Computed values

Within r²SCAN, SrNi4PtSi3 [Cmcm] is found to have a computed band gap of 0.0 eV.
Within GW (G0W0 from r2SCAN), BiTeI [P3m1, trigonal] (start: r²SCAN) is found to have a computed band gap of 1.9 eV. As measured, it has an optical gap of 0.46 eV (E parallel to c, possibly direct transition).
α-BaZn2As2 [Pnma] was studied in HSEsol, where its computed band gap equals 0.7 eV. Experimentally, BaZn2As2 (tetragonal ThCr2Si2-type (beta), I4/mmm) has a band gap of 0.23 eV (ceramic, four-probe dc conductivity).
LiBH4 [Cc] was studied in DD-RSH-CAM, where its computed band gap equals 10.1 eV.